Computed values

[AM05] NaCl-type ytterbium monophosphide: spin moment per Yb atom = 0.00 μB [expt.: ordered moment 0.79 μB (for Yb)]
[r2SCAN0] pyrochlore ytterbium dititanate: spin moment per Yb atom = 0.98 μB [expt.: ordered moment 0.87 μB (for Yb, neutron powder diffraction)]